Computed values

Within GGA-PBEsol, CoTiF6 [#123] (P4/mmm atomic arrangement with 67% mixed pairs) is found to have a theoretical density of 3.165 g/cm^3 and a mean NN distance of 1.875 angstrom. Within optB88-vdW, TaCo [#187] is found to have a N(E) within ~0.2 eV of EF of 1.420 states/eV per atom, a ⟨vF⟩ of 2.823 10⁵ m/s, a spin polarization near the Fermi level of -17.41 % and a maximum site-projected spin moment of 0.655 Bohr magnetons. Fe2Co3Mn3 [#166] was studied in PW91 (remark: doubtful: it includes the strain energy of another functional's geometry), where its E_form equals 0.10 eV atom⁻¹. Na2HPO4 [P21] (-0.5% uniaxial strain along [010]) was studied in LDA, where its calculated Eg equals 4.84 eV. Ti2NbN3 [#164] was studied in SevenNet-0 (machine-learned potential), where its c44 equals 163.7 GPa, its Poisson's ratio (Voigt–Reuss–Hill average) equals 0.330, its polycrystalline longitudinal sound velocity equals 7.953 km s⁻¹, its isotropic aggregate VS equals 4.009 km s⁻¹ and its elastic Debye temperature θD equals 618.4 K. Within r²SCAN, NbAs [P63mc] is found to have a ⟨vF⟩ of 2.268 10⁵ m/s and a relative energy E_rel (reference: I41md structure) of 806.7 meV atom⁻¹. ZrMn6Al3As3 [#187] was studied in PET-OMat-S (machine-learned potential), where its bulk modulus B equals 137 GPa. WMo3Te8 [#44] ([001], [010] shear strain component = +1.5%) was studied in rev-vdW-DF2 (remark: doubtful: the k-points may have missed a band edge, or a crossing of bands), where its effective mass of electrons equals 0.48 m₀. Within GGA-PBEsol, AgNO3 [#160] is found to have a modulus of rigidity (Hill average) of 5.17 GPa, an isotropic Young's modulus in the Voigt–Reuss–Hill (VRH) scheme of 14.93 GPa and a Poisson's ratio (Voigt–Reuss–Hill average) of 0.442. InGaN2 [#186] (external pressure of 2 GPa) was studied in GGA-PBEsol, where its mean atomic volume equals 12.4 Å³/atom. Mn2CoNi [#47] (biaxial ε∥ = -2%, (001) plane) was studied in AM05, where its N(E) within ~0.4 eV of EF equals 1.277 states/eV per atom and its maximum site-projected spin moment equals 2.020 Bohr magnetons. CdIn2Se4 [#39] was studied in HSEsol (remark: doubtful: it includes the strain energy of another functional's geometry), where its energy difference ΔE with respect to the I-42m ordered configuration equals 9.366 meV atom⁻¹. Cd2AsCl [R-3m] (at 4 GPa) was studied in GGA-PBE, where its change in cell volume equals -7.598 %. B2NP [P3m1] was studied in r²SCAN, where its calculated Eg (direct) equals 1.103 eV. VSnS4 [#156] was studied in PBE+D3(BJ), where its unit-cell parameter a equals 3.471 angstrom, its c lattice constant equals 11.42 angstrom, its theoretical density equals 4.153 g/cm^3, its mean NN distance equals 2.469 angstrom, its minimum first-shell distance around V equals 2.405 angstrom and its maximum first-shell bond length around vanadium equals 2.410 angstrom. Within LDA, K2SiF6 [#225] (biaxial ε∥ = -0.5%, (111) plane) is found to have a unit-cell parameter a of 7.772 angstrom, a theoretical density of 3.116 g/cm^3, a mean NN distance of 1.930 angstrom, a minimum first-shell distance around K of 2.751 angstrom, a maximum first-shell bond length around potassium of 2.767 angstrom and a strain component in the direction normal to (111) of 0.443 %. As measured, unstrained K2SiF6 (cubic, Fm-3m) has a density of 2.665 g/cm³ (290 K). As measured, unstrained K2SiF6 (hieratite, Fm-3m) has a = 8.133 Å. Within LDA, HfZrH4 [#166] is found to have a N(E) within ~0.4 eV of EF of 0.298 states/eV per atom. TiMoCo6 [#187] was studied in MACE-MPA-0 (machine-learned potential), where its modulus of rigidity (Hill average) equals 90.22 GPa, its isotropic Young's modulus in the Voigt–Reuss–Hill (VRH) scheme equals 234.8 GPa, its c11 equals 342.2 GPa, its c12 equals 139.6 GPa, its c13 equals 115.1 GPa and its c33 equals 348.7 GPa. Within SevenNet-0 (machine-learned potential), Bi4NO4I [#12] (remark: without LO-TO splitting) is found to have a highest Γ-point phonon frequency of 476 cm⁻¹. Rb2KCrF6 [#225] was studied in GGA-PBE, where its mean atomic volume equals 18.0 Å³/atom. Measurements on it find a volume of 17.14 Å³/atom (diffraction). HfZrN2 [P4/mmm] (-3% biaxial strain in the (001) plane) was studied in BLYP, where its lowest optical phonon frequency at Γ (imaginary shown as negative) equals 164.7 cm⁻¹. Within GGA-PBEsol, γ′-Fe3NiN (uniaxially strained by +1.5% along [110], zero transverse strain) (remark: doubtful) is found to have a density of states at the Fermi level of 0.996 states/eV per atom. Within GGA-PBE, La2YLuO6 [#156] (+1% uniaxial strain parallel to [11-20]) is found to have a mean atomic volume of 14.9 Å³/atom. Within LDA, cubic BaZrO3 [#221] (remark: without LO-TO splitting) is found to have a highest Γ-point phonon frequency of 523 cm⁻¹. In the lab, it shows a highest zone-centre phonon of 516 cm⁻¹ (cubic perovskite, single crystal, infrared reflectivity with Kramers-Kronig analysis). Within GGA-PBEsol, L10 MnGa [P4/mmm] (+1.5% biaxial strain in the (001) plane, other dimensions held) (remark: doubtful) is found to have a total energy per atom referenced to zero strain of 6.106 meV atom⁻¹. Within optB88-vdW, TiN (+1.5% uniaxial strain parallel to [111]) is found to have a N(E) within ~0.2 eV of EF of 0.437 states/eV per atom and a ⟨vF⟩ of 6.793 10⁵ m/s. hcp Ta [P63/mmc] was studied in LDA, where its mean atomic volume equals 17.6 Å³/atom. Experimentally, Ta (P-421m) has a volume of 18.41 Å³/atom (diffraction). Within GGA-PBE, Li2Zn2PAs [#160] (biaxial ε∥ = +3.6%, (0001) plane) is found to have a strain component in the direction normal to (0001) of -1.445 %. Within r2SCAN+SOC, HfTi3Nb2N6 [#156] (remark: doubtful: it includes the strain energy of another functional's geometry) is found to have an E_form of -1.64 eV atom⁻¹. Within GGA-PBE, TbMn2Cu2Al8 [#12] is found to have an E_form of -0.32 eV atom⁻¹. Al2NP [#156] was studied in PBEsol+D3(BJ), where its calculated Eg equals 0.00 eV. Within GGA-PBE, PdAu2InSn [#156] is found to have an E_form of -0.22 eV atom⁻¹.